Crystal & Symmetry & System & experiment & Theory & Remark & Highest-frequency Γ mode without LO–TO splitting [cm-1] \\
\hline
trimanganese silicide (Mn3Si) & Pm-3n & - & - & DFT (PBEsol) & without LO-TO splitting & 404 \\
Co3Nb2O8 & P-1 & - & - & DFT (PBEsol) & without LO-TO splitting & 760 \\
GeMn2Pt & P4/mmm & - & - & HSE03 & without LO-TO splitting & 233 \\
HgMg2S2Se & R3m & - & - & r2SCAN meta-GGA & without LO-TO splitting & 341 \\
rock-salt lead selenide & - & -3.6% uniaxial strain along [111] & unstrained PbSe (Fm-3m): zone-centre TO phonon = 44 cm⁻¹ (300 K) & GFN1-xTB (tight binding) & without LO-TO splitting & 34 \\
Be5MgS2Te4 & P3m1 & -3% uniaxial strain along [0001] & - & CHGNet 0.3.0+D3(BJ) (machine-learned potential) & without LO-TO splitting & 655 \\
GaInMnTe4 & I-4 & - & - & DFT (PBEsol) & not the ground state; without LO-TO splitting & 204 \\
BeHg4SeTe4 & R3m & - & - & N12 & without LO-TO splitting & 444 \\
Al3AsPSb & Cm & +4.5% shear strain between [010] and [001] & - & HSE06 hybrid DFT & without LO-TO splitting & 424 \\
As2HfRu2 & I4/mmm & - & - & r2SCAN meta-GGA & without LO-TO splitting & 345 \\
D019 Ir3Mo & - & +0.75% biaxial strain in the (0001) plane & - & HSE06 hybrid DFT & without LO-TO splitting & 216 \\
ferroelectric sodium nitrite & - & - & highest zone-centre phonon = 1327 cm⁻¹ (powder, Raman) & DFT (PBEsol) & without LO-TO splitting & 1343 \\